Computed values

vaterite-type GdBO₃ (No. 15) by PBE+U -> volume 11.6 Å3/atom [experiment: volume 11.34 Å³/atom (293 K, diffraction)]
h-MgO (No. 194), -2.4% biaxial strain in the (11-20) plane by DFT-PBEsol -> E(ε) − E(0) 7.407 meV atom⁻¹, mean in-plane stress (negative in compression) -4.478 GPa
Ge5C3 (Cm), +3% biaxial strain in the (001) plane by GFN1-xTB (tight binding) -> volume 16.0 Å3/atom
Hf2TiNbO8 (Cm) by PW91 -> volume 14.0 Å3/atom